{"compound": "MnBi2Te4", "system": "Sn_{Bi} in a sheet, dopant: Sn, 12.5%", "method": "DFT (PBEsol)", "net spin magnetisation per cell [μ_B]": 19, "largest single-site spin moment (m_max) [μ_B]": 4.013}
{"compound": "trigonal In3GaSe2S2", "space_group": "P3m1, #156", "system": "In_{i} (q = 0), calculated in a cell of 32 atoms", "method": "PBE+D3(BJ)", "largest displacement magnitude among host-lattice atoms [Å]": 2.513}
{"compound": "orthorhombic ordered CdS0.2Se0.8", "space_group": "Imm2, #44", "method": "PBE+D3(BJ)", "hole conductivity effective mass (directional harmonic mean) [m0]": 0.198}
{"compound": "trigonal CdHg2SeTe2", "space_group": "P3m1, #156", "system": "Te_{Se} (q = 0), calculated in a cell of 24 atoms", "method": "HSEsol", "calculated HOMO-LUMO gap [eV]": 0.132}
{"compound": "In3GaP4", "space_group": "P3m1", "system": "neutral P vacancy (site 3 of 8), 48-atom cell, from the pure elements", "method": "DFT (PBEsol)", "formation energy [eV]": 3.12}
{"compound": "monoclinic ordered Ge0.375Si0.625", "space_group": "Pm, #6", "system": "V_{Ge} (q = 0) (site 1 of 3), 32-atom cell, Ge-rich growth conditions", "method": "DFT (PBEsol)", "remark": "doubtful: a label or description may not fit the structure that was computed", "formation energy [eV]": 2.85}
{"compound": "trigonal Ta2ZnS4", "space_group": "P-3m1, #164", "method": "DFT-LDA", "remark": "doubtful", "electronic density of states near the Fermi level (within about 0.2 eV) [states/eV per atom]": 0.165}
{"compound": "Al3PAs2", "space_group": "I-4m2", "system": "neutral Al interstitial, 30-atom cell, from the pure elements", "method": "DFT (PBE)", "formation energy [eV]": 3.56}
{"compound": "α-PbO2-type SnO2", "method": "PET-MAD-S 1.6 (machine-learned potential)", "average volume per atom [Å^3/atom]": 11.9, "lab value": "SnO2 (P42/mnm): volume 11.92 Å³/atom (diffraction)"}
{"compound": "TlGaSeTe", "space_group": "P-3m1", "system": "sheet, 3 layers", "method": "r2SCAN+rVV10", "remark": "doubtful", "vacuum work function [eV]": 4.96}
{"compound": "orthorhombic TiO2", "space_group": "Pnma, #62", "system": "(010) slab, 3.8 Å thin film", "method": "PET-OMAD-S (machine-learned potential)", "γ_surf [J/m²]": 0.38, "lab value": "TiO2 (rutile, P42/mnm): mean surface energy 2.2 J/m² (surface enthalpy)"}
{"compound": "monoclinic YNbO4", "space_group": "P2_1, #4", "method": "DFT (PBE)", "hole conductivity effective mass (directional harmonic mean) [m0]": 1.742}
{"compound": "hexagonal Ti5Ge3", "space_group": "P6_3/mcm, #193", "system": "Ge_{Ti} (q = 0) (8-fold site), calculated in a cell of 32 atoms", "method": "DFT (PBE)", "electronic density of states near the Fermi level (within about 0.4 eV) [states/eV per atom]": 0.743}
{"compound": "tetragonal VNbO4", "space_group": "I4_1md, #109", "method": "DFT (PBEsol)", "ΔHf [eV atom⁻¹]": -2.57}
{"compound": "HfZrTiN3", "space_group": "P3m1", "system": "Bi substituting for Hf, 1 in 4", "method": "MS2", "electronic density of states near the Fermi level (within about 0.4 eV) [states/eV per atom]": 0.327}
{"compound": "In2SbAs", "space_group": "Cm", "system": "(010) surface, 20.1 Å film", "method": "DFT (PBEsol)", "IP [eV]": 4.65}
{"compound": "rhombohedral GaAlSbBi", "space_group": "R3m, #160", "system": "Si_{Sb}, 1 out of 7", "method": "DFT (PBE)", "remark": "doubtful", "energy of substitution [eV]": 0.87}
{"compound": "zinc-blende InSb", "space_group": "F-43m", "system": "(110) surface, 9.4 Å film", "method": "TPSS", "remark": "doubtful: it includes the strain energy of another functional's geometry", "γ_surf [J/m²]": 0.34}
{"compound": "tetragonal ThPd2Si2", "space_group": "I4/mmm, #139", "system": "(100) slab, 10.4 Å thin film", "method": "r2SCAN meta-GGA", "average nearest-neighbor distance [Å]": 2.556, "distance between the top and bottom atomic planes of the slab [Å]": 8.632, "shortest interatomic distance [Å]": 2.345}
{"compound": "GaAl3P3As", "space_group": "Cm", "system": "neutral P vacancy (next to 2 Al and 2 Ga), under -1% of biaxial strain in the (001) plane (on the ordered crystal's own axes), 32-atom cell", "method": "DFT-LDA", "remark": "doubtful", "net spin magnetisation per cell [μ_B]": 0.159, "largest single-site spin moment (m_max) [μ_B]": 0.029}
{"compound": "trigonal SnSSe", "space_group": "P3m1, #156", "system": "2D sheet, layer count 1", "method": "optB88-vdW", "remark": "doubtful", "IP [eV]": 6.62}
{"compound": "orthorhombic PbGeSSe", "space_group": "Pmn2_1, #31", "system": "(100) slab, 10.2 Å thin film", "method": "DFT (PBEsol)", "CBM depth below vacuum [eV]": 3.97}
{"compound": "hexagonal Ca3Ag3As2P", "space_group": "P-62m, #189", "method": "DFT-LDA", "average volume per atom [Å^3/atom]": 19.5}
{"compound": "rhombohedral Cd2InGa3O8", "space_group": "R-3m, #166", "system": "N_{O} (next to 1 Cd and 3 Ga), 1 out of 16", "method": "DFT (PBEsol)", "lattice constant a [Å]": 6.125, "lattice constant c [Å]": 15.64, "mean dopant–neighbour distance over the 4 closest atoms [Å]": 2.080, "change in average atomic volume [%]": 0.307}
{"compound": "orthorhombic CSi2", "space_group": "Imma, #74", "system": "(110) slab, 5.1 Å thin film", "method": "DFT (PBEsol)", "average nearest-neighbor distance [Å]": 1.818, "distance between the top and bottom atomic planes of the slab [Å]": 4.271, "shortest interatomic distance [Å]": 1.552}
{"compound": "tetragonal Pb2ZrTiO6", "space_group": "P4mm, #99", "system": "Bi_{Pb} (site 2 of 2), 1 out of 8", "method": "DFT (PBE)", "lattice constant a [Å]": 4.018, "lattice constant c [Å]": 8.833, "mean dopant–neighbour distance over the 4 closest atoms [Å]": 2.297, "change in average atomic volume [%]": -0.311}
{"compound": "LuFeNiB2C", "space_group": "I-4m2", "method": "DFT-LDA", "largest single-site spin moment (m_max) [μ_B]": 0.401, "ΔE_mix vs. I4/mmm LuNi2B2C and I4/mmm LuFe2B2C [meV/atom]": 14.68}
{"compound": "Sn", "system": "(111)-oriented film, approx. thickness 8 Å, Ag instead of the outermost Sn", "method": "DFT (PBEsol)", "average nearest-neighbor distance [Å]": 2.863, "geometric thickness (center to center of the outermost atoms) [Å]": 4.228, "nearest-neighbour separation between a substitutional atom and the host film [Å]": 2.863}
{"compound": "tetragonal MoNbO4", "space_group": "P-42_1m, #113", "method": "DFT-LDA", "ρ [g/cm^3]": 6.318, "average nearest-neighbor distance [Å]": 1.974, "lattice constant a [Å]": 4.867, "lattice constant c [Å]": 5.612, "average distance between Nb and its 6 nearest neighbours [Å]": 2.039}
{"compound": "orthorhombic CoB", "space_group": "Pnma, #62", "system": "(001) slab, 3.9 Å thin film", "method": "PET-OMat-S (machine-learned potential)", "γ_surf [J/m²]": 2.86}
{"compound": "HfTiO4", "system": "(100) film, about 12 Å thick (on the ordered crystal's own axes)", "method": "HSEsol", "CBM depth below vacuum [eV]": 3.15}
{"compound": "zinc-blende CuCl", "space_group": "F-43m", "system": "Se substituting for Cl, 1 in 16", "method": "r2SCAN meta-GGA", "lattice constant a [Å]": 5.372, "mean dopant–neighbour distance over the 4 closest atoms [Å]": 2.283, "change in average atomic volume [%]": 0.805}